Rb2W2O7 (space group No. 15), start: HSE06; G₀W₀@HSE06; least direct gap by G0W0 from HSE06 7.97 eV; excess of the least direct gap over the band gap by G0W0 from HSE06 0.07 eV
MgCd2Te3 (space group No. 9); G₀W₀@HSE06; least direct gap by G0W0 from HSE06 2.66 eV; excess of the least direct gap over the band gap by G0W0 from HSE06 0.00 eV
RbCu2Br3 (space group No. 63); G₀W₀@HSE06; least direct gap by G0W0 from HSE06 3.79 eV; excess of the least direct gap over the band gap by G0W0 from HSE06 0.05 eV
Cd5OS4 (space group No. 4), start: HSE06; G₀W₀@HSE06; least direct gap by G0W0 from HSE06 2.41 eV; excess of the least direct gap over the band gap by G0W0 from HSE06 0.00 eV
Ta2SbO6F (space group Imma), start: HSE06; G₀W₀@HSE06; least direct gap by G0W0 from HSE06 4.15 eV; excess of the least direct gap over the band gap by G0W0 from HSE06 0.04 eV
NaGaSn2N4 (space group No. 121); G₀W₀@HSE06; least direct gap by G0W0 from HSE06 2.01 eV; excess of the least direct gap over the band gap by G0W0 from HSE06 0.00 eV
Hg3Te2Cl2 (space group No. 199); G₀W₀@HSE06; least direct gap by G0W0 from HSE06 3.38 eV; excess of the least direct gap over the band gap by G0W0 from HSE06 0.00 eV [experimental value: smallest direct gap = 2.82 eV (295 K, absorption edge)]
BaTe4O9 (space group No. 15); G₀W₀@HSE06; least direct gap by G0W0 from HSE06 5.44 eV; excess of the least direct gap over the band gap by G0W0 from HSE06 0.09 eV
CsCu2Br3 (space group Cmcm); G₀W₀@HSE06; least direct gap by G0W0 from HSE06 3.54 eV; excess of the least direct gap over the band gap by G0W0 from HSE06 0.00 eV [experimental value: optical gap = 3.89 eV (powder, photoluminescence excitation peak at room temperature)]
BeWO4 (space group No. 13); G₀W₀@HSE06; least direct gap by G0W0 from HSE06 5.87 eV; excess of the least direct gap over the band gap by G0W0 from HSE06 0.15 eV
BaMo2O6(SeO3) (space group No. 4); G₀W₀@HSE06; least direct gap by G0W0 from HSE06 5.85 eV; excess of the least direct gap over the band gap by G0W0 from HSE06 0.02 eV
CdAlSbTe (space group No. 160); G₀W₀@HSE06; least direct gap by G0W0 from HSE06 2.13 eV; excess of the least direct gap over the band gap by G0W0 from HSE06 0.00 eV
InSbS3 (space group P21/m); G₀W₀@HSE06; least direct gap by G0W0 from HSE06 2.02 eV; excess of the least direct gap over the band gap by G0W0 from HSE06 0.48 eV
KPrSiS4 (space group No. 4); G₀W₀@HSE06 (remark: 4f levels left out); least direct gap by G0W0 from HSE06 4.85 eV; excess of the least direct gap over the band gap by G0W0 from HSE06 0.06 eV
GaNb3O9 (space group No. 15); G₀W₀@HSE06; least direct gap by G0W0 from HSE06 6.24 eV; excess of the least direct gap over the band gap by G0W0 from HSE06 0.12 eV
MgZn4Te5 (space group P3m1); G₀W₀@HSE06; least direct gap by G0W0 from HSE06 2.77 eV; excess of the least direct gap over the band gap by G0W0 from HSE06 0.00 eV
LaZrTa3O11 (space group No. 182), start: HSE06; G₀W₀@HSE06; least direct gap by G0W0 from HSE06 6.13 eV; excess of the least direct gap over the band gap by G0W0 from HSE06 0.08 eV